DFT results

HSE06 hybrid DFT run on Sn9Ge3Si8 (space group C2) finished: computed smallest direct gap = 0.438 eV
DFT-LDA run on rhombohedral CdSnO3 (space group R32, No. 155) finished: computed smallest direct gap = 0.573 eV [observed: CdSnO3 (Pnma): optical gap 3.0 eV (at an unstated temperature)]
evGW0@r²SCAN run on tetragonal HfGeO4 (space group I-4m2, No. 119), on the lattice of TiGeO4 finished: computed smallest direct gap = 7.253 eV
WC run on rhombohedral BaCaBiBr (space group R-3m, No. 166), -3% uniaxial strain along [1-100] finished: computed smallest direct gap = 1.816 eV